Volume: calculated and measured

Na3AuS2 (R-3c): calculated: HSEsol 22.88 Å³/atom; WC 23.38 Å³/atom; HSE06 23.53 Å³/atom; r2SCAN+D4 22.84 Å³/atom; r2SCAN 23.14 Å³/atom; r2SCAN+rVV10 22.7 Å³/atom; PBEsol 23.06 Å³/atom; PBE 24.02 Å³/atom | experiment: 23.31 Å³/atom (diffraction)
C8H8Br2O6 (P21/c): calculated: r2SCAN+rVV10 10.83 Å³/atom | experiment: 11.64 Å³/atom (293 K, diffraction)
Rb2Ga2P2S9 (Pmn21): calculated: r2SCAN+rVV10 26.86 Å³/atom | experiment: 27.26 Å³/atom (293 K, diffraction)
α-ZnSO4: calculated: PET-MAD-S 1.6 (machine-learned potential) 11.42 Å³/atom; PET-OMAD-S+D3(BJ) (machine-learned potential) 11.18 Å³/atom; HSE06 11.67 Å³/atom; PBEsol 11.42 Å³/atom; HSEsol 11.24 Å³/atom; r2SCAN+rVV10 11.22 Å³/atom; r2SCAN 11.42 Å³/atom; PBE 12.01 Å³/atom | experiment: 11.48 Å³/atom (diffraction)
Tb2Mg3Ni2 (Cmmm): calculated: PBE 21.83 Å³/atom; r2SCAN 21.44 Å³/atom | experiment: 22.04 Å³/atom (295 K, diffraction)
C3H5N2NaO4S (P21/c): calculated: r2SCAN+rVV10 9.97 Å³/atom | experiment: 10.52 Å³/atom (298 K, diffraction)
C2H9B3Cl2N4 (P-1): calculated: r2SCAN+rVV10 10.51 Å³/atom | experiment: 11.32 Å³/atom (173 K, diffraction)
CaPd3V4O12 (Im-3): calculated: r2SCAN 10.09 Å³/atom | experiment: 10.14 Å³/atom (300 K, diffraction)